Q: What does r²SCAN give for Sc5C3N in P63mc (remark: doubtful: the gap is so narrow that the bands may be inverted)?
A: The hole mass (harmonic mean over directions) is 1.306 m_e.

Task: estimate the r²SCAN result for In4S5Te in C2/m, no. 12.
Answer: volume 25 Å³ per atom

Q: What does PET-MAD-S 1.6 (machine-learned potential) give for LiCd2AlSe4 in I-42m, no. 121?
A: The volume is 26 Å³ per atom.

Q: What does LDA+U give for Ba10CaLa in I4/mmm, no. 139?
A: The density of states within about 0.4 eV of the Fermi level is 1.516 states/eV per atom.

Task: estimate the HSE result for OsSb4 in C2221, no. 20.
Answer: theoretical band gap 0.9 eV

Q: What does r²SCAN give for InScGaB2N5 in Cm?
A: The mean electron effective mass is 0.49 electron masses.

Task: estimate the r²SCAN result for Zr5NbC2N4 in P-6m2.
Answer: density of states within about 0.4 eV of the Fermi level 0.238 states/eV per atom

Q: What does r2SCAN+D3(BJ) give for La2RuPd in Amm2, no. 38?
A: The density of states within about 0.2 eV of the Fermi level is 0.443 states/eV per atom and the mean Fermi velocity is 4.126 10⁵ m/s.

Task: estimate the PBEsol+SOC result for VFeCoSi in F-43m.
Answer: theoretical band gap 0.0 eV

Task: estimate the HSE result for cuprostibite (Cu2Sb).
Answer: formation energy -0.1 eV per atom
When it is measured, the formation enthalpy is -12 kJ/mol (thermochemical compilation).

Q: What does GGA-PBEsol give for FrKBrCl in P2/m, no. 10?
A: The shear modulus (Hill average) is 6.85 GPa, the Young's modulus (Hill average) is 17.71 GPa, the highest zone-centre vibration of the computed cell is 132.4 cm⁻¹, the energy of mixing from FrKCl2 and FrKBr2 in the R-3m structure is 8.041 meV/atom, the Poisson's ratio (Hill average) is 0.292 and the longitudinal speed of sound in a polycrystal is 2.421 km/s.

Task: estimate the r²SCAN result for zinc-blende InP (applied [110]–[001] shear of +2.4%).
Answer: energy relative to the unstrained cell 2.149 meV/atom and shear stress 1.114 GPa